Within revPBE+D3(BJ), a 2D form of Ge is found to have a density of states within about 0.2 eV of the Fermi energy of 0.140 states/eV per atom.
A 2D form of VOBr (under an in-plane biaxial strain of +0.75%) was studied in BLYP, where its magnetic moment per atom equals 0.7 Bohr magnetons per atom.
InCu$_{7}$O$_{4}$ (indium copper oxide) [C2/m, no. 12] was studied in r2SCAN, where its average electron effective mass equals 0.19 m_e.
Ni$_{6}$Pt$_{2}$GeSi$_{7}$ [Pm, no. 6] was studied in r2SCAN, where its ΔH$_{f}$ equals -0.5 eV per atom.
Within r2SCAN+rVV10, Cu [Fm-3m] is found to have an elastic constant C$_{44}$ of 97.27 GPa, a Poisson's ratio (Hill) of 0.344, a longitudinal acoustic velocity (polycrystalline average) of 5.218 km s⁻¹, a polycrystalline transverse sound velocity of 2.541 km s⁻¹ and a θ$_{D}$ from the mean sound velocity of 378.3 K. In experiments on it, the C44 is 75.4 GPa (at room temperature, by averaging published measurements, on single crystals), the Poisson's ratio is 0.33 (polycrystal, cast), the longitudinal speed of sound is 4600 m/s, or 4.6 km/s (293 K), the transverse speed of sound is 2260 m/s, or 2.26 km/s (mean value) and the Debye temperature is 315 K (3-layer polytype, calorimetric, fitted where Cm = half of 3R).
Within PBE, monoclinic CrKF$_{3}$ (biaxial ε$_{∥}$ = -2.4%, (001) plane) is found to have an a of 7.824 angstrom, a unit-cell edge length b of 8.541 angstrom, a unit-cell parameter c of 5.892 angstrom, a density ρ of 3.297 g/cc, an average nearest-neighbor distance ⟨d$_{NN}$⟩ of 2.138 angstrom and a shortest bond length from F to its first coordination sphere of 1.978 angstrom. As measured, CrKF3 (monoclinic perovskite (I112/m), C2/m) has a = 5.807, b = 5.814, c = 8.587 Å (10 K, I112/m setting, neutron powder diffraction, on the paper's own axes).
Sr$_{2}$CsAsCl$_{2}$ [P-6m2, no. 187] was studied in HSE06@PBE, where its calculated smallest direct gap equals 1.169 eV.
O3-CrNaO$_{2}$ (ε_[1-100] = -2%, uniaxial) was studied in PBEsol (remark: not the ground state), where its magnetic moment per atom equals 0.8 Bohr magnetons per atom.
CaCdSn$_{6}$S$_{8}$ (calcium cadmium tin sulfide) [P-42m, no. 111] was studied in r2SCAN (remark: doubtful), where its hole effective mass m$_{h}$* harmonically averaged over directions equals 0.594 m_e.
Within TPSS, Al3B3N4Sb2 [P3m1] is found to have a density of states within about 0.4 eV of the Fermi energy of 0.151 states/eV per atom.
Within PBEsol, ZrTiO$_{4}$ (zirconium titanium oxide) [Pc, no. 7] (uniaxial strain ∥ [100]: +1.5%, transverse dimensions constant) (remark: doubtful) is found to have an average electron effective mass of 1.81 m_e.
Ga$_{2}$AlAs$_{3}$ (gallium aluminum arsenide) [Imm2, no. 44] (ε_[010] = +3%, uniaxial) was studied in revPBE (remark: without LO-TO splitting), where its ω$_{max}$(Γ) equals 334 cm-1.